[N12] Sn2PbCdSe4 [Cmmm]: volume = 26 Å³ per atom
[DFT-LDA] silicon ditelluride [P6_3/mmc]: volume = 26 Å³ per atom
[PET-OMat-S (machine-learned potential)] niobium diarsenide [C2/m], started as C2/m: volume = 19 Å³ per atom [measured: volume = 18.01 Å³/atom (295 K, diffraction)]
[r2SCAN meta-GGA] MgZrRuRh [P-43m]: volume = 16 Å³ per atom